DFT results

Formula, Space group, Case, Theory, Remark, Result, experiment
Ba2In2O5, Ima2, -0.75% uniaxial strain along [100], PBEsol, -, longest center-to-vertex distance in the O coordination polyhedron 2.154 angstrom; average lateral strain 0.295 %, -
MgGePBi, "R3m, rhombohedral", +0.8% strain applied along the [1-100] axis, PBE, doubtful, DOS near E_F (about ±0.2 eV) 0.375 states/eV per atom, -
MnAs, P63/mmc, -, PET-OMat-S (machine-learned potential), -, volume per atom 15.8 A^3/atom, MnAs (Pnma): volume 16.73 Å³/atom (diffraction)
27R-silicon carbide, -, (0001)-plane biaxial strain: +2.4%, PBEsol, -, strain perpendicular to the (0001) plane -0.476 %, -
MgZn2SeTe2, "Imm2, orthorhombic", (001)-plane biaxial strain: -2.4%, PET-OMat-S+D3(BJ) (machine-learned potential), -, strain energy 5.707 meV/atom; average in-plane stress (tensile positive) -1.413 GPa, -
ordered Ta0.5Nb0.5As0.5P0.5, "Imm2, orthorhombic", (010)-plane biaxial strain: -2.4%, LDA, -, DOS near E_F (about ±0.2 eV) 0.158 states/eV per atom; average Fermi velocity 3.806 10⁵ m/s, -
ordered W0.5Mo0.5SeTe, "P-6m2, hexagonal", (0001)-plane biaxial strain: +2.4%, PBEsol0, doubtful: it includes the strain energy of another functional's geometry, strain energy 25.20 meV/atom, -
Pb2TiSnO6, "P4mm, tetragonal", +1% strain applied along the [110] axis, PBEsol0, -, calculated E_g 2.94 eV, -